First-principles data

| compound | space group | functional | V/N [Å^3/atom] | experiment |
|---|---|---|---|---|
| monoclinic CaGeP2S6 | P21 | r²SCAN | 22.7 | - |
| LiTaN2 | P-6m2 | r²SCAN+rVV10 | 11.0 | - |
| triclinic Li3BiBrCl5 | P1 | r²SCAN | 23.0 | - |
| hexagonal PrRh3B2 | P6/mmm | PBEsol | 13.3 | volume = 13.37 Å³/atom (diffraction) |